compound & space group & theory & volume [Å³/atom] & experimental value \\
\hline
rhombohedral nickel subsulphide & - & RPBE & 13.9 & volume 13.50 Å³/atom (diffraction) \\
SrFe12O19 & P63/mmc & B3LYP & 11.0 & volume 10.39 Å³/atom (diffraction) \\